Relaxed structures from a DFT study of Ba on Sb's site in Sb2Te3 (R-3m)

They can include metastable forms and reference structures, such as a clean host or a free molecule. Learned potentials proposed many of the starting structures, and made any amorphous part.

A periodic cell (BaSb19Te30, charge -1), relaxed in r2SCAN+rVV10:
50
Lattice="10.7161 -3.7122 0 -4.2864 2.4748 -10.3073 0 14.8487 0" pbc="T T T"
Te -4.274 2.491 -10.297
Te -0.012 9.897 -10.299
Sb -2.191 8.638 -8.406
Sb 6.427 8.643 -8.38
Sb 2.114 8.684 -8.391
Sb 0.027 5 -8.294
Sb 4.273 4.97 -8.346
Sb -0.074 12.371 -8.269
Sb 4.323 12.364 -8.291
Sb -2.134 16.054 -8.321
Sb 6.485 1.161 -8.239
Ba 2.165 1.255 -8.233
Te -0.08 7.512 -6.676
Te 4.286 7.46 -6.714
Te -2.224 11.08 -6.661
Te 6.398 11.086 -6.659
Te -2.07 3.723 -6.555
Te 6.396 3.731 -6.636
Te 2.115 11.148 -6.635
Te 2.127 4.13 -6.479
Te -0.299 14.715 -6.48
Te 4.576 -0.154 -6.43
Te 6.51 -1.275 -3.708
Te 0.005 2.443 -3.739
Te 4.316 2.446 -3.676
Te 8.588 2.462 -3.721
Te 6.438 6.139 -3.723
Te 2.193 6.282 -3.673
Te 8.565 9.843 -3.684
Te 0.014 9.919 -3.656
Te 4.3 9.912 -3.685
Te 2.156 13.581 -3.72
Sb 8.588 -2.48 -1.984
Sb 2.121 1.242 -2.012
Sb 6.454 1.23 -1.989
Sb 0.03 4.966 -2.025
Sb 4.27 4.953 -1.972
Sb 8.552 4.95 -2.02
Sb 6.435 8.641 -2.005
Sb -0.013 12.399 -1.967
Sb 4.298 12.373 -2.013
Sb 2.132 8.668 -1.947
Te 8.67 0.041 -0.091
Te 4.216 0.053 -0.063
Te 2.124 3.716 -0.055
Te -0.012 7.432 -0.056
Te 6.428 11.046 -0.1
Te 6.425 3.714 -0.034
Te 8.558 7.415 -0.014
Te 2.158 11.185 -0.001

A periodic cell (BaSb37Te57, charge -1), relaxed in r2SCAN+rVV10:
95
Lattice="-4.2864 9.8991 -10.3073 -15.0026 3.7122 0 -4.2864 12.3739 10.3073" pbc="T T T"
Sb -17.144 12.376 -8.355
Sb -12.85 12.361 -8.361
Sb -8.569 12.383 -8.346
Te -12.897 14.787 -6.652
Te -4.278 7.427 -6.65
Te -14.999 11.148 -6.648
Te -6.425 11.131 -6.648
Te -10.708 11.154 -6.642
Te -17.152 14.835 -6.645
Te -8.569 14.848 -6.608
Te -10.698 6.201 -3.684
Te -6.422 6.19 -3.69
Te -17.127 9.92 -3.667
Te -12.856 9.917 -3.666
Te -8.567 9.903 -3.69
Te -4.28 9.906 -3.655
Te -15.007 13.616 -3.654
Te -10.746 13.627 -3.702
Te -6.409 13.609 -3.688
Te -8.554 17.312 -3.693
Te -17.135 17.308 -3.647
Te -12.901 17.29 -3.632
Sb -12.847 4.953 -1.993
Sb -8.553 4.951 -1.987
Sb -4.279 4.951 -2.011
Sb -10.699 8.682 -1.984
Sb -12.842 12.384 -1.971
Sb -8.566 12.387 -2.016
Sb -10.72 16.067 -1.964
Sb -6.417 16.076 -1.976
Sb -12.863 19.781 -1.979
Sb -8.578 19.794 -2.021
Sb -15 8.689 -1.931
Sb -6.411 8.673 -1.949
Sb -17.141 12.396 -1.942
Sb -19.271 16.077 -1.94
Sb -14.988 16.085 -1.939
Sb -17.113 19.78 -1.936
Te -4.294 7.353 -0.065
Te -6.493 11.166 -0.065
Te -10.71 3.704 -0.023
Te -6.422 3.695 -0.028
Te -2.138 3.711 -0.013
Te -12.849 7.427 -0.006
Te -8.573 7.412 0.004
Te -10.715 11.146 -0.015
Te -15.007 11.182 0.035
Te -12.825 14.849 0.016
Te -17.105 14.881 -0.02
Te -8.55 14.862 -0.027
Te -19.272 18.562 0.018
Te -14.953 18.564 0.031
Te -10.708 18.566 -0.02
Te -21.415 22.275 -0.022
Te -17.125 22.268 -0.018
Te -12.83 22.292 -0.024
Sb -15.001 6.158 1.942
Sb -10.726 6.164 1.944
Sb -12.844 9.897 1.932
Sb -8.583 17.334 1.944
Sb -19.279 21.07 1.938
Sb -6.473 6.17 2.028
Sb -8.599 9.849 2.026
Sb -17.081 9.899 2.044
Sb -10.671 13.612 1.964
Sb -6.392 13.667 2.042
Sb -12.857 17.313 1.968
Sb -17.154 17.377 2.044
Sb -14.968 21.05 1.963
Sb -10.708 21.029 1.955
Sb -14.959 13.57 2.058
Ba -4.288 9.898 2.161
Te -14.963 8.596 3.652
Te -10.776 8.646 3.654
Te -12.767 12.378 3.672
Te -8.545 12.355 3.695
Te -14.981 16.102 3.712
Te -10.683 16.085 3.67
Te -6.451 16.156 3.654
Te -12.834 19.808 3.671
Te -17.092 19.879 3.661
Te -6.758 8.46 3.843
Te -16.815 12.195 3.871
Te -19.27 16.465 3.86
Te -10.705 11.113 6.633
Te -6.414 11.13 6.61
Te -17.124 14.849 6.597
Te -12.838 14.848 6.615
Te -8.555 14.824 6.593
Te -14.907 11.081 6.673
Te -19.267 18.663 6.678
Sb -14.978 13.596 8.315
Sb -10.685 13.625 8.31
Sb -6.424 13.634 8.332
Te -19.274 16.07 10.273

A periodic cell (BaSb19Te30, charge -1), relaxed in HSE06:
50
Lattice="10.7161 -3.7122 0 -4.2864 2.4748 -10.3073 0 14.8487 0" pbc="T T T"
Te -4.279 2.488 -10.301
Sb -2.186 8.634 -8.418
Sb 6.422 8.643 -8.392
Sb 2.115 8.69 -8.404
Sb 0.03 5.008 -8.298
Sb 4.272 4.978 -8.344
Sb -0.072 12.362 -8.275
Sb 4.336 12.355 -8.296
Sb -2.136 16.04 -8.327
Ba 2.175 1.249 -8.218
Sb 6.49 1.151 -8.242
Te 6.396 3.727 -6.675
Te -0.073 7.511 -6.701
Te 4.291 7.463 -6.737
Te -2.219 11.085 -6.695
Te 2.122 11.147 -6.667
Te 6.401 11.079 -6.684
Te -2.068 3.73 -6.607
Te 4.617 -0.185 -6.467
Te 2.127 4.151 -6.521
Te -0.329 14.677 -6.51
Te 6.503 -1.278 -3.654
Te 0.004 2.452 -3.711
Te 4.302 2.453 -3.654
Te 8.587 2.472 -3.684
Te 6.432 6.139 -3.687
Te 2.153 13.59 -3.676
Te 2.193 6.286 -3.64
Te 0.005 9.92 -3.635
Te 4.301 9.916 -3.649
Te 8.562 9.854 -3.634
Sb 8.584 -2.468 -1.97
Sb 2.121 1.248 -2.008
Sb 6.454 1.236 -1.985
Sb 0.026 4.963 -2.019
Sb 4.268 4.952 -1.963
Sb 8.544 4.956 -2.016
Sb 6.43 8.649 -1.998
Sb 2.122 8.667 -1.951
Sb -0.01 12.397 -1.962
Sb 4.297 12.371 -2
Te 8.671 0.045 -0.093
Te 4.222 0.053 -0.058
Te 2.123 3.719 -0.065
Te -0.011 7.43 -0.068
Te 6.428 11.051 -0.099
Te 6.424 3.716 -0.034
Te 4.268 7.414 -0.002
Te 8.559 7.416 -0.024
Te 2.164 11.184 -0.001

A periodic cell (BaSb19Te30, net moment 1 μB), relaxed in HSE06:
50
Lattice="10.7161 -3.7122 0 -4.2864 2.4748 -10.3073 0 14.8487 0" pbc="T T T"
Te -4.271 2.498 -10.306
Sb -2.204 8.643 -8.417
Sb 6.41 8.642 -8.397
Sb 2.104 8.687 -8.407
Sb 0.012 5.026 -8.299
Sb 4.25 4.989 -8.319
Sb 4.332 12.344 -8.302
Sb -0.083 12.354 -8.272
Sb -2.147 16.038 -8.316
Sb 6.481 1.154 -8.221
Ba 2.17 1.255 -8.231
Te 6.393 3.738 -6.656
Te -0.087 7.53 -6.7
Te 4.285 7.484 -6.723
Te -2.231 11.093 -6.684
Te 6.396 11.066 -6.679
Te 2.119 11.16 -6.665
Te -2.069 3.73 -6.594
Te 4.613 -0.202 -6.475
Te 2.104 4.165 -6.516
Te -0.321 14.668 -6.513
Te 6.498 -1.278 -3.669
Te -0.002 2.457 -3.731
Te 4.291 2.462 -3.677
Te 8.578 2.47 -3.715
Te 6.425 6.134 -3.734
Te 2.183 6.305 -3.664
Te 0.007 9.922 -3.658
Te 4.291 9.931 -3.686
Te 8.574 9.861 -3.658
Te 2.157 13.594 -3.688
Sb 8.539 4.963 -2.055
Sb 6.426 8.652 -2.052
Sb 8.595 -2.463 -1.98
Sb 6.455 1.241 -2.003
Sb 2.127 1.252 -2.026
Sb 0.019 4.966 -2.042
Sb 4.261 4.956 -1.979
Sb 2.117 8.677 -1.966
Sb 0 12.405 -1.965
Sb 4.311 12.381 -2.008
Te 4.213 0.064 -0.066
Te 8.672 0.064 -0.104
Te 2.119 3.74 -0.076
Te -0.013 7.442 -0.086
Te 6.437 11.036 -0.112
Te 6.414 3.72 -0.043
Te 4.272 7.419 -0.019
Te 8.552 7.415 -0.042
Te 2.155 11.191 -0.002

A periodic cell (BaSb19Te30, charge -1), relaxed in DD-RSH-CAM:
50
Lattice="10.7161 -3.7122 0 -4.2864 2.4748 -10.3073 0 14.8487 0" pbc="T T T"
Te -4.278 2.489 -10.299
Te -0.018 9.893 -10.305
Sb -2.188 8.636 -8.413
Sb 6.423 8.643 -8.384
Sb 2.114 8.689 -8.395
Sb 0.029 5.005 -8.292
Sb 4.272 4.975 -8.34
Sb -0.07 12.365 -8.267
Sb 4.331 12.358 -8.29
Sb -2.136 16.046 -8.321
Sb 6.486 1.155 -8.235
Ba 2.175 1.252 -8.217
Te -0.076 7.513 -6.671
Te 4.286 7.462 -6.708
Te -2.221 11.083 -6.663
Te 6.4 11.08 -6.653
Te -2.069 3.727 -6.569
Te 6.396 3.729 -6.641
Te 2.12 11.146 -6.633
Te 2.125 4.133 -6.491
Te -0.308 14.698 -6.487
Te 4.593 -0.17 -6.437
Te 6.509 -1.28 -3.69
Te 0.008 2.449 -3.742
Te 4.307 2.451 -3.684
Te 8.589 2.468 -3.717
Te 6.432 6.139 -3.719
Te 2.19 6.287 -3.668
Te 8.56 9.847 -3.667
Te 0.008 9.922 -3.664
Te 4.302 9.916 -3.681
Te 2.157 13.588 -3.713
Sb 8.586 -2.472 -1.979
Sb 2.123 1.244 -2.014
Sb 6.454 1.232 -1.991
Sb 0.025 4.962 -2.025
Sb 4.267 4.952 -1.971
Sb 8.547 4.954 -2.023
Sb 6.43 8.646 -2.003
Sb 2.125 8.67 -1.954
Sb -0.01 12.398 -1.968
Sb 4.298 12.372 -2.008
Te 4.225 0.05 -0.059
Te 8.667 0.042 -0.092
Te 2.123 3.717 -0.062
Te -0.013 7.431 -0.065
Te 6.429 11.053 -0.1
Te 6.424 3.715 -0.034
Te 8.558 7.417 -0.021
Te 2.163 11.182 0

A periodic cell (BaSb19Te30, net moment 1 μB), relaxed in DD-RSH-CAM:
50
Lattice="10.7161 -3.7122 0 -4.2864 2.4748 -10.3073 0 14.8487 0" pbc="T T T"
Te -4.27 2.5 -10.304
Sb -2.206 8.646 -8.411
Sb 6.41 8.642 -8.39
Sb 2.104 8.687 -8.399
Sb 0.01 5.023 -8.294
Sb 4.25 4.985 -8.315
Sb 4.328 12.347 -8.296
Sb -0.08 12.357 -8.266
Sb -2.147 16.044 -8.31
Sb 6.476 1.158 -8.215
Ba 2.169 1.257 -8.23
Te -0.088 7.532 -6.672
Te 4.279 7.483 -6.695
Te -2.234 11.093 -6.653
Te -2.071 3.727 -6.558
Te 6.393 3.739 -6.624
Te 6.394 11.067 -6.65
Te 2.118 11.159 -6.633
Te 2.101 4.147 -6.487
Te -0.302 14.686 -6.49
Te 4.589 -0.187 -6.447
Te 0.002 2.454 -3.76
Te 6.425 6.132 -3.765
Te 6.504 -1.278 -3.703
Te 4.295 2.46 -3.705
Te 8.581 2.467 -3.747
Te 2.181 6.304 -3.691
Te 0.008 9.924 -3.686
Te 4.291 9.931 -3.715
Te 8.575 9.858 -3.69
Te 2.16 13.592 -3.721
Sb 8.542 4.96 -2.06
Sb 6.425 8.647 -2.058
Sb 8.598 -2.466 -1.989
Sb 2.128 1.248 -2.032
Sb 6.456 1.238 -2.009
Sb 0.018 4.966 -2.047
Sb 4.261 4.956 -1.986
Sb 2.12 8.68 -1.969
Sb 0.001 12.405 -1.97
Sb 4.312 12.383 -2.016
Te 4.216 0.061 -0.069
Te 8.669 0.061 -0.103
Te 2.118 3.737 -0.073
Te -0.015 7.442 -0.084
Te 6.439 11.038 -0.116
Te 6.414 3.719 -0.043
Te 4.273 7.424 -0.016
Te 8.551 7.416 -0.04
Te 2.156 11.19 -0.001
